Calculated properties

HfSi5N8 (space group Pm) by SCAN (remark: doubtful: it includes the strain energy of another functional's geometry) => E_form -1.30 eV per atom
W2MoSi6 (space group C222), -1% biaxial strain in the (001) plane by PBEsol => lowest zone-center optical phonon frequency (negative if imaginary) 156.7 cm-1
YAlN2 (space group P4/mmm) by PBEsol => lowest zone-center optical phonon frequency (negative if imaginary) -310.5 cm-1
Sr2TiNbO6 (space group P4/mmm), -1.2% biaxial strain in the (110) plane by WC => cell volume per atom 12.3 A^3/atom
rock-salt scandium phosphide (space group Fm-3m) by MACE-MPA-0 (machine-learned potential) => polycrystalline P-wave velocity 7.710 km s⁻¹, shear sound speed (polycrystalline) 4.683 km s⁻¹, elastic-constant Debye temperature T_D 580.0 K
TaScGe4 (space group F222), +1.6% strain applied along the [100] axis by PET-OMat-S (machine-learned potential) => cell volume per atom 17.5 A^3/atom
ferric phosphate (space group Cmcm), under biaxial strain of +2% in the (001) plane by PBE => magnetic moment per atom 0.81 μB per atom
Si5GeN8 (space group Pm), +3% strain applied along the [100] axis by PBEsol => cell volume per atom 11.0 A^3/atom
indium monosulfide, nanosheet by PBEsol => electron affinity (EA) 3.85 eV
Pd3Co5 (space group Pm) by SevenNet-l3i5 (machine-learned potential) => bulk modulus 196 GPa
KMgLaTeO6 (space group F-43m) by PBE (remark: doubtful) => directionally averaged hole effective mass (harmonic mean) 1.254 m0
monoclinic zirconium dioxide (space group P2_1/c) by PBE0@PBE => calculated band-gap energy 6.31 eV [lab value: band gap = 5.5 eV]
NbGeO4 (space group Cmmm) by PBE => mean density of states in a window of roughly ±0.2 eV centred on E_F 0.249 states/eV per atom, Hill-averaged shear modulus G_H 117.8 GPa, VRH-averaged elastic modulus E 297.4 GPa, ν (Hill average) 0.262, polycrystalline P-wave velocity 7.910 km s⁻¹, shear sound speed (polycrystalline) 4.494 km s⁻¹
hafnium germanate (space group Pmn2_1) by PBEsol => E_form -2.66 eV per atom
Se (space group P3121), -2.25% biaxial strain in the (0001) plane, other dimensions held by HSE06 => calculated minimum direct energy gap 1.024 eV [lab value: unstrained Se (P3221): smallest direct gap = 1.95 eV (at an unstated temperature)]
ZrGeSi2O8 (space group C2), under biaxial strain of -1.5% in the (100) plane by SevenNet-0 (machine-learned potential) => cell volume per atom 17.9 A^3/atom
silver chromate (space group Cmcm) by PBEsol => electron band mass 1.37 m0
C15 Al2Ca by r²SCAN => mean density of states in a window of roughly ±0.2 eV centred on E_F 0.434 states/eV per atom
cubic cadmium sulphide (space group F-43m), under biaxial strain of +0.75% in the (111) plane by PBEsol (remark: without LO-TO splitting) => highest-frequency Γ mode without LO–TO splitting 231 cm-1 [lab value: CdS (F-43m): highest zone-centre phonon = 246 cm⁻¹ (film, 4.1 nm, 100 K, in situ resonant Raman)]
Sn2CdSSe2 (space group P3m1) by r2SCAN+rVV10 => E_form -0.52 eV per atom
Sn3Sr (space group Pm-3m), constrained to the SrPb3 lattice by MACE-MPA-0 (machine-learned potential) => polycrystalline P-wave velocity 2.766 km s⁻¹, shear sound speed (polycrystalline) 1.603 km s⁻¹, elastic-constant Debye temperature T_D 166.7 K
V2O2Se (space group I4_1md) by PBEsol => E_form -1.52 eV per atom
AlScInN3 (space group P3m1) by PET-MAD-S 1.6 (machine-learned potential) => elastic stiffness constant C44 123.1 GPa, ν (Hill average) 0.244, polycrystalline P-wave velocity 8.178 km s⁻¹, shear sound speed (polycrystalline) 4.759 km s⁻¹, elastic-constant Debye temperature T_D 713.5 K
NbScC2 (space group R-3m), under biaxial strain of +0.5% in the (0001) plane by vdW-DF-C09 => density of states at the Fermi level 0.160 states/eV per atom, mean magnitude of the group velocity on the Fermi surface 5.322 10⁵ m/s
SnLiKN2 (space group P-4m2), under biaxial strain of -1% in the (100) plane by PBEsol => electron band mass 0.20 m0
K3CrF7 (space group P4/mbm), no spin by PBEsol (remark: doubtful: it includes the strain energy of another functional's geometry) => ΔE vs. ferromagnetic start 958.5 meV per Cr atom
carbon (space group R-3) by PBEsol => bulk modulus 387 GPa [lab value: C (diamond, Fd-3m): bulk modulus = 443 GPa]
Ba2STe (space group R-3m), under biaxial strain of -0.75% in the (0001) plane by r²SCAN => cell volume per atom 37.9 A^3/atom
Al2Ga2InAs5 (space group R3m) by PBEsol (remark: doubtful: the gap is so narrow that the bands may be inverted) => directionally averaged hole effective mass (harmonic mean) 0.102 m0
iron aluminate (space group Fd-3m), +2.25% (001) biaxial strain, out-of-plane dimension fixed by PET-OMat-S (machine-learned potential) => E_strain 11.66 meV/atom, average in-plane normal stress (+ tensile, − compressive) 7.851 GPa
MoReS2Se2 (space group Cm) by optB88-vdW (remark: doubtful: it includes the strain energy of another functional's geometry) => E_form -0.59 eV per atom
SnGeO4 (space group Cmmm) by LDA => cell volume per atom 10.5 A^3/atom